Calculated properties

According to DFT (LDA), β-PbO2 (P42/mnm) (+1.5% biaxial strain in the (110) plane) has a volume of 13.9 Å³ per atom. As measured, unstrained PbO2 (P42/mnm) has a volume of 13.88 Å³/atom (diffraction).
According to optPBE-vdW, orthorhombic ordered Cd<sub>0.5</sub>Mg<sub>0.5</sub>S<sub>0.75</sub>Se<sub>0.25</sub> (Pmm2) (P = 1 GPa) has a volume of 25.1 Å³ per atom.
According to DFT (PBEsol), orthorhombic Ga<sub>2</sub>AlN<sub>2</sub>P (Imm2) ((100) biaxial strain, ε = +1.5%) has a volume of 14.0 Å³ per atom.
At the rVV10 level, trigonal Ge<sub>2</sub>NiF<sub>6</sub> (P-3) (remark: doubtful: the cell may not be fully relaxed) shows a volume of 14.1 Å³ per atom.